Within PBEsol, MnCoPd2 (Pmmm) is found to have a volume of 13.2 Å³/atom.

Experiment gives WB4 (P63/mmc) a volume of 7.42 Å³/atom (diffraction). Within PBEsol, WB4 (No. 71) is found to have a volume of 8.5 Å³/atom.

Within AM05, CoAl2 (No. 139) is found to have a volume of 14.6 Å³/atom.

Within PW91, Hg2Mg3S4Se (No. 160) (+2% biaxial strain in the (0001) plane) is found to have a volume of 25.9 Å³/atom.

Experimentally, YNbO4 (C2/c) at ambient pressure has a volume of 12.36 Å³/atom (diffraction). Within MACE-MPA-0 (machine-learned potential), YNbO4 (No. 65) (at 3 GPa) is found to have a volume of 13.5 Å³/atom.

Within PBEsol, HfZrO2 (P321) is found to have a volume of 12.4 Å³/atom.

LaPd2Ge2 (No. 139) was studied in PBE, where its volume equals 19.8 Å³/atom.

Within PBE+U, EuMn6Fe6B6 (No. 166) is found to have a volume of 10.8 Å³/atom.

Measurements on unstrained SrTiO3 (Pm-3m) find a volume of 11.85 Å³/atom (diffraction). SrTiO3 (No. 38) (-3% uniaxial strain along [001]) was studied in PBE, where its volume equals 12.1 Å³/atom.

When unstrained PbZrO3 (Amm2) is measured, the volume is 14.36 Å³/atom (diffraction). Within PBEsol, PbZrO3 (No. 38) (-1.5% uniaxial strain along [010]) is found to have a volume of 14.4 Å³/atom.

Sn2Si5Ge7 (No. 44) (Imm2 order with 29% unlike pairs) was studied in PBEsol, where its volume equals 23.1 Å³/atom.

MnCoNi2 (No. 25) (-4.5% biaxial strain in the (001) plane) was studied in PET-OMat-S (machine-learned potential), where its volume equals 10.7 Å³/atom.